Calculated properties

revTPSS predicts that Rb2NaInCl4 in P2/m has a theoretical lowest direct bandgap of 3.353 eV. PBEsol gives In5PAsSb3 in R3m (remark: without LO-TO splitting) a maximum zone-center phonon frequency (no LO-TO splitting) of 292 1/cm. PET-OMat-S (machine-learned potential) gives Au3Zn2Al in Cmmm (at p = 10 GPa) (remark: without LO-TO splitting) a maximum zone-center phonon frequency (no LO-TO splitting) of 276 1/cm. optB88-vdW gives full-Heusler Co2FeAl ([111] axis strained by +1.5%, remaining dimensions unchanged) an electronic density of states near the Fermi level (within about 0.2 eV) of 0.280 states/eV per atom, a mean magnitude of the group velocity on the Fermi surface of 6.019 10⁵ m/s, a spin polarization near E_F of 53.87 %, a maximum local spin moment of 2.709 μ_B, an E(ε) − E(0) of 2.706 meV/atom and a σ (uniaxial, tension positive) of 5.109 GPa. When CoFe0.5Al0.5 (Pm-3m) is measured, the ordered moment is 2.68 μB (film, 10 nm, for Fe, 300 K, XMCD sum rules). PET-OMat-S (machine-learned potential) gives MgZrIrIn in F-43m a volume of 18.2 Å³/atom. HSE06+D3(BJ) gives InSbS3 in Cmc2_1 (remark: without LO-TO splitting) a maximum zone-center phonon frequency (no LO-TO splitting) of 334 1/cm. r2SCAN gives LiFeTi2O6 in R3 (remark: not the ground state) a minimum optical phonon frequency ω_min at the Γ point (imaginary modes negative) of 208.5 1/cm. PBEsol gives KRhSe2 in P-3m1 (remark: doubtful) a low-frequency dielectric constant of 13.7. DD-r²SCANH gives KAgCdSeS in P-1 a theoretical electronic band gap of 3.41 eV. HSE06+D3(BJ) gives SnTe2 in R-3m a minimum optical phonon frequency ω_min at the Γ point (imaginary modes negative) of 72.59 1/cm. DD-r²SCANH+SOC predicts that Cs2ThBr2I4 in C2/m has a theoretical electronic band gap of 5.33 eV. PBEsol gives W2InGaO8 in Imm2 (at p = 4.5 GPa) an electronic density of states near the Fermi level (within about 0.4 eV) of 0.438 states/eV per atom.